{"compound": "hafnon (hafnium silicate)", "lab value": "highest zone-centre phonon 1022 cm⁻¹ (powder, Raman spectroscopy)", "method": "r2SCAN meta-GGA", "remark": "without LO-TO splitting", "highest phonon wavenumber at q = 0 (without LO–TO splitting) [cm⁻¹]": 1026}
{"compound": "Sr6ScAl(BO3)6", "space_group": "R-3, No. 148", "method": "r²SCAN0", "calculated lowest direct bandgap [eV]": 8.17, "mass density [g/cm3]": 4.25, "energy relative to competing phases [meV atom⁻¹]": -15}
{"compound": "Ba2PdO3", "space_group": "Immm, No. 71", "method": "r²SCAN+rVV10", "magnetic moment per atom [μB/atom]": 0.00}
{"compound": "Sc4NS3", "space_group": "Cmmm, No. 65", "method": "r2SCAN meta-GGA", "magnetic moment per atom [μB/atom]": 0.00}
{"compound": "strontium pyrotantalate (Sr2Ta2O7)", "space_group": "Cmcm, No. 63", "method": "HSE06 hybrid DFT", "remark": "without LO-TO splitting", "highest phonon wavenumber at q = 0 (without LO–TO splitting) [cm⁻¹]": 889}
{"compound": "ordered Mg0.75Zn0.25Se", "space_group": "I-42m, No. 121", "method": "r2SCAN meta-GGA", "mass density [g/cm3]": 3.73, "energy relative to competing phases [meV atom⁻¹]": 13, "cohesive energy Ec [eV atom⁻¹]": 3.40}
{"compound": "LaCd9Al2", "space_group": "I41/amd, No. 141", "method": "r2SCAN meta-GGA", "volume [Å³/atom]": 21.9}
{"compound": "CaCoIO6", "space_group": "P312, No. 149", "method": "Boltzmann equation in r²SCAN", "coherence fraction κC/(κP + κC) at 300 K from r2SCAN BTE calculations [%]": 1.06, "r2SCAN Boltzmann-transport lattice thermal conductivity anisotropy (highest/lowest direction) at 300 K": 2.93, "lowest principal lattice thermal conductivity at 300 K from the phonon Boltzmann equation with r2SCAN force constants [W m⁻¹ K⁻¹]": 6.26, "mean relative spectral width of the phonon modes at 300 K from Boltzmann transport theory at the r²SCAN level [%]": 0.69, "mean κ_lat at T = 300 K obtained by solving the phonon Boltzmann equation with r2SCAN force constants [W m⁻¹ K⁻¹]": 14.31, "mean phonon thermal conductivity κph at 300 K and 20 nm grain size calculated with the r2SCAN functional [W m⁻¹ K⁻¹]": 5.16}